Simulation summary

- Sc₂Rh₄ZnAl [P4/mmm, No. 123]: HSE calculated bandgap 0.00 eV
- Fe₃Rh₅ [P4/mmm, No. 123]: LDA (remark: doubtful: it includes the strain energy of another functional's geometry) formation energy from the elements 0.01 eV per atom
- Ta2PdSi2 [P4/mbm], on the lattice of Hf2PdSi2: r²SCAN density of states N(E) averaged over approximately E_F ± 0.2 eV 0.599 states/eV per atom
- Ca8Ni3Pt [Pm]: WC density of states N(E) averaged over approximately E_F ± 0.4 eV 0.767 states/eV per atom
- MgHg4S3Se2 [R3m]: HSE12 calculated lowest direct bandgap 0.535 eV, m_h* (harmonic average over directions) 0.179 m₀
- Ba₃Au₂Zn₂P₄ [P3̄m1, No. 164], under 4 GPa: GGA-PBEsol density of states N(E) averaged over approximately E_F ± 0.4 eV 0.196 states/eV per atom
- TaPdHg2 [P4/mmm]: MS-PBEl V/N 18.2 Å³ per atom
- L12 CrPd3 [Pm-3m], +1.6% biaxial strain in the (001) plane, other dimensions held: HSE (remark: doubtful) E(ε) − E(0) 8.913 meV atom⁻¹, average in-plane stress (tensile positive) 4.357 GPa
- CoAuCu3In [P3m1], on the lattice of PdAuCu3In: HSEsol density of states N(E) averaged over approximately E_F ± 0.2 eV 0.275 states/eV per atom, near-E_F spin polarization -11.71 %, maximum site-projected spin moment 2.019 Bohr magnetons
- CaPd₂Sn₂ [I4/mmm, No. 139]: GGA-PBEsol V/N 22.4 Å³ per atom
- SnGe3O8 [C2/m], +1% uniaxial strain along [100]: rigid-ion Morse (force field) V/N 10.0 Å³ per atom
- C₉H₁₁NO₃ [P1, No. 1], under 2 GPa: LDA V/N 7.6 Å³ per atom; vs measured: C9H11NO3 (P1) at ambient pressure: volume = 9.32 Å³/atom (173 K, diffraction)
- Ti₃Cu₅Al₂ [P4/mmm, No. 123]: r²SCAN V/N 13.7 Å³ per atom
- cubic LaTiO₃: r²SCAN V/N 12.2 Å³ per atom; vs measured: volume = 12.05 Å³/atom (diffraction)
- VPd2Au [R-3m]: r²SCAN V/N 15.2 Å³ per atom
- monteponite (CdO), ε_biax = +0.8% in the (001) plane: GGA-PBEsol density of states N(E) averaged over approximately E_F ± 0.2 eV 0.213 states/eV per atom, Fermi velocity averaged over the Fermi surface 2.319 10⁵ m/s, E(ε) − E(0) 0.990 meV atom⁻¹, average in-plane stress (tensile positive) 1.577 GPa
- SrAl2O4 [P21], -1% biaxial strain in the (010) plane: GGA-PBEsol V/N 13.5 Å³ per atom; vs measured: unstrained SrAl2O4 (P21): volume = 13.71 Å³/atom (diffraction)
- AlMoN2 [P-3m1]: PET-OMat-S (machine-learned potential) formation energy from the elements -0.76 eV per atom
- MnFe₈Ni₃ [Pmmm, No. 47]: r²SCAN (remark: without LO-TO splitting) ω_max(Γ) 313 cm-1
- TaIrCoCu [F4̄3m, No. 216]: MACE-MPA-0 (machine-learned potential) min. optical phonon freq. at Γ (imag. as negative) 143.8 cm-1
- KTlCdSnS₄ [I222, No. 23]: r²SCAN formation energy from the elements -0.81 eV per atom
- Y₂AuPd₃ [P4mm, No. 99], +1.5% [100] uniaxial strain: BLYP (remark: doubtful) density of states N(E) averaged over approximately E_F ± 0.2 eV 0.404 states/eV per atom
- Ca₂OsBiO₆ [R3̄, No. 148], (0001) biaxial strain, ε_∥ = -3%, ε_⊥ = 0: HSE12 (remark: doubtful: the result may have an error that comes from the set-up or the analysis) strong optical absorption onset E_onset at 10 μm⁻¹ 2.992 eV, R at 589 nm 18.09 %, RI at 589 nm 2.480, extinction coefficient at 589 nm 0.000, RI at 193 nm 1.971, extinction coefficient at 193 nm 0.939
- ordered Zr₀.₂₅Ti₀.₇₅Se₂ [R3̄m, No. 166]: r²SCAN+rVV10 V/N 23.6 Å³ per atom
- TaWIr₆ [P6̄m2, No. 187], ε_biax = +2% in the (0001) plane: LDA density of states N(E) averaged over approximately E_F ± 0.2 eV 0.464 states/eV per atom
- SrMgPd₂Zn [I4̄m2, No. 119]: PET-MAD-S 1.6 (machine-learned potential) V/N 20.7 Å³ per atom
- La₆GeTe₃S₂ [C2/m, No. 12], +1.2% [010] uniaxial strain: PET-OMat-S (machine-learned potential) E(ε) − E(0) 0.732 meV atom⁻¹, uniaxial tensile stress (negative in compression) 0.652 GPa
- Fe₃MnNi₁₂ [P4/mmm, No. 123]: PET-OMat-S (machine-learned potential) G_H 94.22 GPa, Young's modulus (Voigt–Reuss–Hill average) 237.8 GPa, elastic tensor component C11 241.1 GPa, elastic tensor component C12 128.2 GPa, elastic tensor component C13 129.5 GPa, elastic tensor component C33 241.1 GPa
- Ru₃AlCo₃ [R3m, No. 160], -2.4% [0001] uniaxial strain: GGA-PBEsol (remark: not the ground state) net magnetization 0.54 μ_B/atom
- Hg₃STe₂ [Imm2, No. 44]: PET-OMAD-S (machine-learned potential) V/N 31.3 Å³ per atom
- HfCuIn [P6̄2m, No. 189], ε_biax = +1% in the (0001) plane: PET-OMat-S (machine-learned potential) V/N 18.5 Å³ per atom
- Cs₅LiSbAs [R3m, No. 160]: LAK average electron effective mass 0.21 m₀